First-principles data

## anatase-type SnO2 (I41/amd)
BLYP results
volume: 14.7 Å³ per atom
observed: SnO2 (P42/mnm): volume = 11.92 Å³/atom (diffraction)

## AlHfCN (R3m, no. 160)
MACE-MPA-0 (machine-learned potential) results
volume: 10.8 Å³ per atom

## antifluorite K2Te
GGA-PBE results
volume: 46.4 Å³ per atom
observed: volume = 45.15 Å³/atom (diffraction)

## IrCu (P-6m2, no. 187)
GGA-PBE results
volume: 13.5 Å³ per atom

## PtS (P4_2/mmc, no. 131), +1.5% uniaxial deformation along [001]
LDA results
volume: 18.0 Å³ per atom
observed: unstrained PtS (P42/mmc): volume = 18.36 Å³/atom (diffraction)

## OsO2 (P4_2/mnm, no. 136), (001) biaxial strain, ε = +2%
PET-OMAD-S (machine-learned potential) results
volume: 10.8 Å³ per atom
observed: unstrained OsO2 (P42/mnm): volume = 10.75 Å³/atom (diffraction)

## Nb2AlC MAX phase (P6_3/mmc, no. 194), at 4 GPa
PET-OMAD-S (machine-learned potential) results
volume: 14.0 Å³ per atom

## AuAg2In (P3m1, no. 156)
rVV10 results
volume: 19.9 Å³ per atom

## LaScO3 (P-6m2)
LDA results
volume: 17.8 Å³ per atom
observed: LaScO3 (Pnma): volume = 13.31 Å³/atom (diffraction)

## vacancy-ordered double perovskite Rb2SnCl6
r²SCAN results
volume: 29.1 Å³ per atom
observed: volume = 28.94 Å³/atom (diffraction)

## rocksalt MgS (Fm-3m, no. 225), at 15 GPa
PET-OMAD-S (machine-learned potential) results
volume: 15.0 Å³ per atom
observed: MgS (Fm-3m) at ambient pressure: volume = 17.61 Å³/atom (diffraction)

## stishovite (SiO2) (P42/mnm), at 2.5 GPa
non-SCC DFTB (tight binding) results
volume: 7.4 Å³ per atom
observed: SiO2 (P42/mnm) at ambient pressure: volume = 7.75 Å³/atom (diffraction)

## RuW2MoC4 (Pmm2, no. 25)
SevenNet-0 (machine-learned potential) results
volume: 10.5 Å³ per atom

## B1 NbC, +1.5% uniaxial deformation along [001]
SevenNet-0 (machine-learned potential) results
volume: 11.5 Å³ per atom
observed: unstrained NbC (Fm-3m): volume = 11.16 Å³/atom (diffraction)

## AuAg2Sn (P3m1, no. 156)
LDA results
volume: 18.3 Å³ per atom

## ZrAg2Zn (Fm-3m, no. 225)
r2SCAN+rVV10 results
volume: 17.4 Å³ per atom

## ordered Si0.5Ge0.5 (P-6m2, no. 187)
r²SCAN results
volume: 21.4 Å³ per atom

## CaZn5 (P6/mmm, no. 191)
PET-OMat-S (machine-learned potential) results
volume: 17.9 Å³ per atom

## Ba2N (R-3m, no. 166), at 0.5 GPa
PET-OMat-S (machine-learned potential) results
volume: 33.7 Å³ per atom
observed: Ba2N (R-3m) at ambient pressure: volume = 35.03 Å³/atom (293 K, diffraction)

## WNi (Pm-3m, no. 221)
GGA-PBEsol results
volume: 13.1 Å³ per atom

## fcc Ir (Fm-3m), at 5 GPa
optB88-vdW results
volume: 14.3 Å³ per atom
observed: Ir (Fm-3m) at ambient pressure: volume = 14.15 Å³/atom (diffraction)

## H-phase Ti2CS, at 5 GPa
PET-OMat-S (machine-learned potential) results
volume: 12.2 Å³ per atom
observed: Ti2CS (P63/mmc) at ambient pressure: volume = 12.49 Å³/atom (diffraction)

## CsCl-type SiRu (Pm-3m)
GGA-PBE results
volume: 12.7 Å³ per atom

## wurtzite AlN (P63mc), -2% biaxial strain in the (0001) plane
PET-MAD-S 1.6+D3(BJ) (machine-learned potential) results
volume: 10.0 Å³ per atom
observed: unstrained AlN (P63mc): volume = 10.43 Å³/atom (diffraction)

## cubic AlAs
LDA results
volume: 22.5 Å³ per atom
observed: volume = 22.67 Å³/atom (diffraction)

## Mg4Ag4Sb3As (P-43m)
LDA results
volume: 21.2 Å³ per atom

## 2H-SiC (P63mc), started as wurtzite
GGA-PBEsol results
volume: 10.4 Å³ per atom
observed: volume = 10.34 Å³/atom (diffraction)

## HfRuNiSi2 (I-4m2, no. 119)
GGA-PBE results
volume: 14.5 Å³ per atom

## A7 Sb, at 2 GPa
PBE+SOC results
volume: 30.5 Å³ per atom
observed: Sb (R-3m) at ambient pressure: volume = 29.96 Å³/atom (4 K, diffraction)

## B2 YCu
revPBE results
volume: 21.1 Å³ per atom

## IrPt3 (Pm-3m, no. 221)
GGA-PBEsol results
volume: 14.7 Å³ per atom

## HfSiC2 (P3m1), -1.6% biaxial strain in the (0001) plane
optB88-vdW results
volume: 13.0 Å³ per atom